CuTe (space group Fm3̄m) by SevenNet-l3i5 (machine-learned potential) → formation energy from the elements 0.01 eV atom⁻¹ [observed: CuTe (Pmmn): formation enthalpy = -23.19 kJ/mol, or -0.1202 eV/atom (powder, 298 K, high-speed emf)]
MoReS₄ (space group Cm) by DFT (LDA) → N(E) within ~0.2 eV of EF 0.483 states/eV per atom
ErMn₂C₂ (space group C2/c) by DFT-PBE → atomic volume 11.5 Å^3/atom
CaRuO2Te (space group P4/mmm) by WC (remark: doubtful) → largest local magnetic moment (spin contribution) 0.000 μ_B
RbBaMnO₃ (space group Cmce) by PBE+U → magnetic moment per atom 0.67 μ_B/atom
CoAuTe₄ (space group P2₁/c) by PET-OMat-S (machine-learned potential) (remark: without LO-TO splitting) → top zone-centre optical mode 192 1/cm
zincblende SiGe (space group F4̄3m), -1.5% equibiaxial strain in (001) by Tersoff (force field) → strain energy per atom 4.680 meV atom⁻¹, direction-averaged in-plane stress σip (positive for tension) -2.380 GPa
HfZrSe4, sheet, +0.8% biaxial strain in its plane by DFT-PBE → ionization potential (IP) 5.67 eV
HfO₂ (space group P4₂/nmc), -1% equibiaxial strain in (110) by revPBE → calculated Eg 4.80 eV [observed: unstrained HfO2 (monoclinic, P21/c): band gap = 5.7 eV]
Mg₁₄SnSb (space group Amm2), +1.2% equibiaxial strain in (001) by DFT-PBEsol → cell parameter a 10.20 Å, cell length b 6.877 Å, c-axis lattice parameter 10.53 Å, density ρ 2.611 g cm⁻³, avg. NN distance rNN 3.122 Å, distance from tin to the closest atom in its first coordination shell 3.123 Å
GeSiCSn (space group P3m1), uniaxial strain ε = -1.6% along [112̄0] by DFT-PBE → mean ε_trans 0.317 %
Al2PAs (space group Pmn21), on the lattice of Ga2PAs by DFT-PBEsol (remark: doubtful) → electron effective mass m* 0.31 mₑ
SnS2 (space group I-42d) by r2SCAN+rVV10 → atomic volume 27.0 Å^3/atom
Y₂ScAlO₆ (space group P6̄m2) by DFT-PBEsol → static dielectric constant κ 18.6
Nb₂CoCuSn₂ (space group P3m1) by DFT-PBE → N(E) within ~0.2 eV of EF 0.835 states/eV per atom
Ti₈CN₃ (space group C222), under an applied pressure of 4 GPa by DFT-PBE → N(E) within ~0.4 eV of EF 0.503 states/eV per atom
Co₃Pt₂Ni₃ (space group Pm), uniaxial strain ε = +1.5% along [010] by EAM (force field) → atomic volume 12.0 Å^3/atom
rocksalt HfN by DFT-PBEsol → cell parameter a 4.507 Å, density ρ 13.97 g cm⁻³, avg. NN distance rNN 2.253 Å, distance from nitrogen to the closest atom in its first coordination shell 2.253 Å, first-shell N bond distance (max.) 2.253 Å [observed: a = 4.525 Å (rock-salt), density = 13.9 g/cm³ (cubic)]
NiFe₂ (space group Fm3̄m) by MACE-MPA-0 (machine-learned potential) → lowest ω_opt(Γ) (< 0 if imaginary) 209.1 1/cm
CsSb₄F₁₃ (space group I4̄) by SevenNet-0 (machine-learned potential) → atomic volume 18.5 Å^3/atom [observed: CsSb4F13 (I4/m): volume = 17.51 Å³/atom (diffraction)]
AgCu (space group P4/mmm), uniaxial strain ε = +3% along [001] by MS2 (remark: doubtful: the k-mesh, or the interpolation on it, may be too coarse) → strain energy per atom 3.800 meV atom⁻¹, axial stress under uniaxial loading (tensile positive) 1.615 GPa
NASICON-type CaTi₄P₆O₂₄, uniaxial strain ε = +2.25% along [0001] by DFT-PBEsol (remark: doubtful) → reciprocal of the direction-averaged inverse hole effective mass 5.774 mₑ
Zn₆SSe₅ (space group R3) by BLYP → electron effective mass m* 0.11 mₑ
Ni₆PSn₂ (space group P6̄2m) by MACE-MPA-0 (machine-learned potential) → atomic volume 13.4 Å^3/atom